Simulation summary

r²SCAN gives ZrCr<sub>2</sub>Se (Cmcm) (remark: not the ground state; doubtful) a ρ of 7.235 g/cm3, an avg. NN distance r<sub>NN</sub> of 2.325 Å, a cell parameter a of 3.894 Å, a cell parameter along the b axis of 9.299 Å, a lattice parameter c of 6.952 Å and a mean Cr–neighbor distance (10 nearest neighbors) of 2.759 Å.
r²SCAN predicts that Mg<sub>2</sub>TaPd<sub>3</sub> (P4/mmm) has an E<sub>f</sub> of -0.54 eV/atom.
When PbO (P4/nmm) is measured, the band gap is 1.9 eV (tetragonal, indirect). rev-vdW-DF2 gives alpha-lead(II) oxide (P4/nmm) a calculated energy gap of 1.31 eV.
GGA-PBEsol predicts that Sr<sub>2</sub>CoGe (R3m) has a DOS within ~0.4 eV of E<sub>F</sub> of 1.025 states/eV per atom.
r²SCAN predicts that TiNb2Mo3 (Cmmm) has a DOS within ~0.4 eV of E<sub>F</sub> of 1.029 states/eV per atom.
GGA-PBEsol predicts that Sc<sub>2</sub>Ti<sub>2</sub>GaGe (P4mm) ((1,1) superlattice) has a magnetic moment of 0.07 μ_B/atom.
Measurements on MgSiAs2 (I-42d) find an optical gap of 1.83 eV (at an unstated temperature). TPSS gives chalcopyrite magnesium silicon arsenide (I-42d) a calculated energy gap of 1.24 eV.
PET-OMAD-S (machine-learned potential) gives SrCaAg<sub>2</sub>AsP (P3m1) ((1,1) superlattice) a volume per atom of 22.0 Å^3/atom.
vdW-DF gives Ti<sub>4</sub>GeBCP (P3m1) ((1,1) superlattice) a calculated energy gap of 0.00 eV.
GGA-PBEsol gives CoNi<sub>3</sub>Se<sub>2</sub>S<sub>2</sub> (P-42m) ((2,2) superlattice) a G<sub>VRH</sub> of 23.81 GPa, an E<sub>Hill</sub> of 62.17 GPa, a Poisson's ratio from the Hill-averaged bulk and shear moduli of 0.306, a longitudinal wave speed c<sub>L</sub> in a polycrystal of 3.870 km/s, a polycrystalline shear wave velocity of 2.047 km/s and a Debye temperature from elastic wave velocities of 266.5 K.
GGA-PBEsol gives YBiO<sub>3</sub> (P-3m1) ((2,2) superlattice) an E<sub>f</sub> of -2.42 eV/atom.
Experiment gives CuCNS (R3m) an optical gap of 3.6 eV (β, p-type, absorption edge at 345 nm, diffuse reflectance). HSE gives β-CuCNS (R3m) a calculated energy gap of 3.53 eV.
SCAN+rVV10 gives 3R-tantalum disulfide (R3m) a DOS within ~0.4 eV of E<sub>F</sub> of 0.609 states/eV per atom.
LDA predicts that Sr2Ag2Pd2ZnGe3 (P2) (2 + 2 superlattice) has a DOS within ~0.4 eV of E<sub>F</sub> of 0.454 states/eV per atom.
HSE gives ordered Mg<sub>0.5</sub>Cd<sub>0.5</sub>At<sub>2</sub> (P222<sub>1</sub>) ((4,4) superlattice) a mean Cd–neighbor distance (4 nearest neighbors) of 2.905 Å.
r²SCAN gives ordered PbSe<sub>0.5</sub>S<sub>0.5</sub> (P-3m1) ((3,3) superlattice) (remark: doubtful) a conduction-band effective mass of 0.16 m_0.